Computed values

* double perovskite Sr₂CuTeO₆, +2.4% (001) biaxial strain: r²SCAN maximum spin magnetic moment on a single atom 0.688 μB, strain energy 8.819 meV per atom, avg. in-plane stress (+ = tension) 4.550 GPa [measured: unstrained Sr2CuTeO6 (tetragonal double perovskite, I4/m): ordered moment 0.69 μB (powder, for Cu, 1.5 K, neutron diffraction)]
* BaSr<sub>2</sub>Cr<sub>6</sub>O<sub>12</sub> in P-6: PBE+U maximum spin magnetic moment on a single atom 2.990 μB
* V2TaNbO8 in Imm2, spins ferromagnetic: r²SCAN maximum spin magnetic moment on a single atom 1.768 μB
* inverse trirutile Cr<sub>2</sub>TeO<sub>6</sub>, ε<sub>biax</sub> = +1.5% in the (001) plane: GGA-PBE (remark: not the ground state) maximum spin magnetic moment on a single atom 2.766 μB, avg. in-plane stress (+ = tension) 4.928 GPa [measured: unstrained Cr2TeO6 (P42/mnm): ordered moment 2.45 μB (for Cr, at 4.2 K, by neutron diffraction)]